First-principles data

formula, symmetry, case, functional, remark, result, observed
HfTiO4, I-4m2, -, SevenNet-0 (machine-learned potential), -, atomic volume 13.0 Å^3/atom, -
gamma-TaNO, -, -, GGA-PBEsol, -, unit-cell parameter a 13.04 angstrom; lattice parameter b 3.865 angstrom; lattice parameter c 6.694 angstrom; mass density 8.716 g cm⁻³; average distance from each atom to its closest neighbor 1.947 angstrom; β (conventional cell) 107.6 degrees, "a = 12.931, b = 3.874, c = 6.698 Å (powder X-ray diffraction, on the paper's own axes)"
diamond (carbon), -, "(110) surface, hydrogen-terminated film, 13.8 Å thick", HSE06@PBE, -, VBM depth below vacuum 3.53 eV, -
beta-molybdenum monoboride, Cmcm, "(001) surface, d_slab = 9.2 Å", r²SCAN, doubtful: it includes the strain energy of another functional's geometry, surface energy 3.58 J m⁻², -
NbW2Mo2, Cm, "(010) surface, 6.8 Å film", SevenNet-l3i5 (machine-learned potential), -, surface energy 2.71 J m⁻², -
AlGa2P3, P3m1, -, GGA-PBEsol, -, unit-cell parameter a 3.853 angstrom; lattice parameter c 9.434 angstrom; mass density 3.550 g cm⁻³; average distance from each atom to its closest neighbor 2.357 angstrom; minimum interatomic distance 2.353 angstrom, -
alpha-strontium disilicide, -, "neutral strontium vacancy, 24-atom simulation cell", r²SCAN, -, mean outward NN displacement Δr around the defect 0.053 angstrom; largest host-atom relaxation distance 0.159 angstrom, -
Heusler SnMnNi2, Fm-3m, -, RPBE, doubtful: it includes the strain energy of another functional's geometry, ΔEf -0.14 eV atom⁻¹, "formation enthalpy = -119 kJ/mol (give or take 0.03, by high-temperature direct reaction calorimetry)"
TiHfGe2Te8, Cm, -, rVV10, doubtful: the gap is so narrow that the bands may be crossed or inverted, calculated Eg^dir 0.243 eV, -
SnPbGe2, P3m1, "(11-20) surface, 4.5 Å film", GGA-PBE, -, VBM depth below vacuum 4.59 eV, -
Ti8Si5Ge3, P2/m, -, GGA-PBEsol, -, unit-cell parameter a 4.326 angstrom; lattice parameter b 3.616 angstrom; lattice parameter c 15.10 angstrom, -
Tl3AsSeS2, Cm, -, r²SCAN, -, ΔEf -0.40 eV atom⁻¹, -
Sn6As3I2Cl, C2/m, "neutral iodine on the arsenic site (site 2 of 2), 36-atom simulation cell", GGA-PBE, -, density of states within about 0.4 eV of the Fermi energy 0.210 states/eV per atom, -
PdPtSi, I-4m2, "(100) surface, d_slab = 10.1 Å", LDA, -, vacuum work function 5.35 eV, -
SnNiBr6, R3, -, PW91, doubtful, orientationally averaged effective hole mass (harmonic average) 2.814 m_0, -
YCo2Ge2, I4/mmm, "Ni substituting for Co, 1 in 10", GGA-PBEsol, -, substitutional energy -0.02 eV, -
zinc blende cadmium selenide, F-43m, "(110) surface, d_slab = 12.9 Å", MS2, -, VBM depth below vacuum 5.84 eV, "CdSe (phase not stated): ionisation energy = 6.62 eV (single crystal, (110) face, 1x1 surface)"
BiSbSeTe2, -, "neutral tellurium vacancy (next to 2 Bi and 1 Sb) in a sheet, 20-atom simulation cell", PW91, doubtful, CBM depth below vacuum 4.40 eV, -
Al4InSb5, Cm, "tin substitutional on aluminum (site 3 of 4), 1-in-12 replacement", GGA-PBEsol, doubtful, substitutional energy 0.83 eV, -
BiSrO2I, Cmcm, "(100) surface, d_slab = 11.7 Å", r²SCAN, -, VBM depth below vacuum 6.24 eV, -
Ga2NAs, R3m, "(11-20) surface, d_slab = 3.6 Å", LDA, doubtful: it includes the strain energy of another functional's geometry, surface energy 0.36 J m⁻², -
Pb3CdS4, R-3m, "(11-20) surface, 6.1 Å film", HSE06, -, CBM depth below vacuum 4.20 eV, -
PdSe2 (palladium diselenide), Pbca, "arsenic substitutional on selenium, 1-in-16 replacement", r2SCAN+rVV10, -, density of states within about 0.4 eV of the Fermi energy 0.524 states/eV per atom, -
ZrHfSi2O8, I-4m2, -, GGA-PBE, -, unit-cell parameter a 6.660 angstrom; lattice parameter c 6.018 angstrom, -
Ru2NbTa, P4/mmm, "(110) surface, d_slab = 6.4 Å", GGA-PBEsol, -, average distance from each atom to its closest neighbor 2.640 angstrom; geometric slab thickness excluding atomic radii 4.443 angstrom; minimum interatomic distance 2.591 angstrom, -
SnGeS4, P2/m, "2D sheet, N = 2 layers", PBE+D3(BJ), -, cleavage energy 0.34 J m⁻², -
WMo, Cmmm, -, GGA-PBEsol, -, unit-cell parameter a 3.142 angstrom; lattice parameter b 4.454 angstrom; lattice parameter c 4.428 angstrom; mass density 15.00 g cm⁻³; average distance from each atom to its closest neighbor 2.715 angstrom; minimum interatomic distance 2.715 angstrom, -
hcp rhenium, -, "neutral rhenium vacancy, 36-atom simulation cell", TPSS, -, density of states within about 0.4 eV of the Fermi energy 0.916 states/eV per atom, -
GeSi3C3Sn, P3m1, "neutral silicon vacancy (next to 4 C), 32-atom simulation cell", r²SCAN, -, density of states within about 0.4 eV of the Fermi energy 0.157 states/eV per atom, -
In5As4Sb, R3m, "(11-20) surface, d_slab = 8.7 Å", GGA-PBEsol, -, CBM depth below vacuum 4.05 eV, -
Bi4SSeTe4, C2/m, "2D sheet, N = 2 layers", LDA, -, calculated Eg^dir 0.610 eV, -
WSeTe, P63mc, "2D sheet, N = 2 layers", HSE06, doubtful, VBM depth below vacuum 5.67 eV, -